Simulation summary

* Ge$_{2}$VSbTe$_{5}$ (P3m1), -2.25% (0001) biaxial strain: DFT-LDA electronic DOS in a window of about ±0.2 eV centered on the Fermi energy 0.515 states/eV per atom, DOS spin polarization near E$_{F}$ 90.38 %, max. atomic spin moment m$_{s}$ 1.984 Bohr magnetons
* CuGaC$_{2}$O$_{6}$ (R$\bar{3}$): GGA-PBEsol ρ 4.500 g/cm³, average nearest-neighbor distance 1.454 Å, a-axis length 4.623 Å, c 15.15 Å, mean distance d$_{avg}$ of the 6 nearest atoms from the Ga site 1.990 Å
* tetragonal silver indium sulfide: GGA-PBE ρ 4.720 g/cm³, average nearest-neighbor distance 2.525 Å, a-axis length 5.926 Å, c 11.49 Å, mean distance d$_{avg}$ of the 4 nearest atoms from the S site 2.541 Å [observed: density 4.97 g/cm³ (chalcopyrite), a = 5.879, c = 11.204 Å (single crystal, powder X-ray diffraction)]
* ZnCdO$_{2}$ (P4/mmm): r²SCAN total DOS at the Fermi energy 0.012 states/eV per atom
* hcp iron (P6$_{3}$/mmc), +1.5% (10$\bar{1}$0) biaxial strain: SevenNet-0 (machine-learned potential) (remark: without LO-TO splitting) highest Γ-point phonon frequency 163 cm⁻¹
* SrFe2P4O14 (P-1), +3% biaxial strain in the (001) plane: rSCAN (remark: not the ground state) total magnetic moment per atom 0.48 Bohr magnetons per atom
* layered perovskite distrontium ruthenate, -0.75% (001) biaxial strain: MACE-MPA-0 (machine-learned potential) average volume per atom 13.9 Å³ per atom [observed: unstrained Sr2RuO4 (I4/mmm): volume 13.75 Å³/atom (diffraction)]
* WTiV2O8 (P2/m): GGA-PBE ΔE$_{f}$ -2.43 eV/atom
* Y$_{2}$CdSe$_{4}$ (Fd$\bar{3}$m), under 1.5 GPa pressure: PET-MAD-S 1.6 (machine-learned potential) average volume per atom 28.1 Å³ per atom
* stannite Cu2MnSnS4 (I-42m), -1.5% uniaxial strain along [100]: GGA-PBE electronic DOS in a window of about ±0.2 eV centered on the Fermi energy 0.120 states/eV per atom, DOS spin polarization near E$_{F}$ 18.57 %, max. atomic spin moment m$_{s}$ 3.947 Bohr magnetons, strain-induced change in total energy 0.507 meV/atom [observed: unstrained Cu2MnSnS4 (I-42m): ordered moment 4.28 μB (single crystal, for Mn, 2 K, single-crystal neutron diffraction)]
* MgIr$_{6}$Ga$_{6}$ (P6/mmm): SCAN (remark: doubtful: it includes the strain energy of another functional's geometry) ΔE$_{f}$ -0.29 eV/atom
* PtNiGeSi (Pmn2$_{1}$): revPBE (remark: doubtful: it includes the strain energy of another functional's geometry) ΔE$_{f}$ -0.36 eV/atom